r2SCAN predicts that Pt6GeSi2 (space group Fmmm, #69) (+1.6% equibiaxial strain in (001)) has a longest Si bond length in the first coordination shell of 2.507 Å and a (001) out-of-plane strain of -0.939 %.
HISS gives barium strontium iron oxide (Ba2SrFe3O9) (space group P-3m1, #164) (+1.5% [11-20]/[1-100] shear strain) a magnetic moment of 0.8 μB per atom.
vdW-DF-C09 predicts that In4Al2P5As (space group P3m1, #156) (+0.8% equibiaxial strain in (0001)) has a calculated E_gap of 0.9 eV.
HSE06 predicts that Cs2Cu2Cd2Se3S (space group Cm, #8) (+2.25% [100] uniaxial strain, lateral dimensions fixed) has a calculated E_gap of 2.8 eV.
EAM (force field) gives the Fe-Co-Pd-Ni compound FeCoPd4Ni10 (space group C2/m, #12) a volume of 12 Å³ per atom.
PET-OMat-S (machine-learned potential) predicts that W3Au (space group Pm-3n) has an elastic stiffness c11 of 459.8 GPa, an elastic stiffness c12 of 149.3 GPa and an elastic stiffness c44 of -10.07 GPa.
PBEsol predicts that Ag2InSbSe4 (space group Ama2) has a volume of 28 Å³ per atom.
r²SCAN0 predicts that Ge2S5 (space group C2/m, #12) has a calculated minimum direct band gap of 2.957 eV.
HSE06 gives BaRhSbO6 (space group P-31c, #163) (constrained to the BaRhBiO6 lattice) a maximum site-projected spin moment of 1.168 μB.
HSEsol gives the Co-Ni-Cu compound Co5NiCu4 (space group P3m1, #156) an average DOS within approximately ±0.2 eV of the Fermi level of 0.325 states/eV per atom, a spin polarization ratio near the Fermi energy of -31.61 % and a maximum site-projected spin moment of 2.152 μB.
r²SCAN+D3(BJ) predicts that platinum palladium sulfide (Pt3PdS8) (space group R-3m, #166) has a lattice parameter a of 7.044 Å, a c of 16.42 Å, a calculated density of 6.695 g cm⁻³ and a nearest-neighbor distance averaged over all atoms of 2.383 Å.
HSE06 predicts that BaRhAsO6 (space group P-31c, #163) has a magnetic moment of 0.2 μB per atom.
MACE-MPA-0 (machine-learned potential) predicts that Ta3NiO8 (space group Cm) has a volume of 14 Å³ per atom.
MACE-MPA-0 (machine-learned potential) gives FeCo5Cd2 (space group I4/mmm) a lowest zone-center optical phonon frequency (negative if imaginary) of 90.58 1/cm.
HSEsol gives γ′-Pt3Al a calculated E_gap of 0.0 eV.
HSE06 predicts that the Lu-Zn-Sn compound LuZnSn2 (space group P4/nmm, #129) has a bulk modulus B_0 of 67 GPa.
PBEsol predicts that lead vanadium oxide (Pb2V3O8) (space group C2/m, #12) has a volume of 13 Å³ per atom.
Experimentally, unstrained Cu2ZnSnSe4 (I-42m) has a volume of 22.93 Å³/atom (diffraction). r2SCAN gives kesterite Cu2ZnSnSe4 (space group I-4) (+0.75% biaxial strain in the (110) plane) a volume of 23 Å³ per atom.
r²SCAN+D3(BJ)-ATM predicts that the Y-Ru compound YRu (space group R-3m, #166) has an average DOS within approximately ±0.2 eV of the Fermi level of 0.699 states/eV per atom, an average Fermi velocity of 5.586 10⁵ m/s and an energy relative to the CsCl-type phase of 375.9 meV atom⁻¹.
HSE06 gives Rb2ZrI3Br3 (space group R-3m, #166) a calculated minimum direct band gap of 2.986 eV.
PBE+U predicts that sodium bismuth cobalt oxide (Na4BiCo3O8) (space group R-3m, #166) has a magnetic moment of 0.5 μB per atom.
PBEsol gives the Ag-Rh-Pt compound Ag5RhPt2 (space group P3m1, #156) a magnetic moment of 0.0 μB per atom.
r²SCAN+D3(BJ) predicts that Si6H22N2O6P2 (space group P21/c, #14) has a mean distance d_avg of the 2 nearest atoms from the Si site of 1.482 Å.
HSE06 predicts that yttrium scandium gallium nitride (Y2ScGaN4) (space group C2, #5) has a volume of 13 Å³ per atom.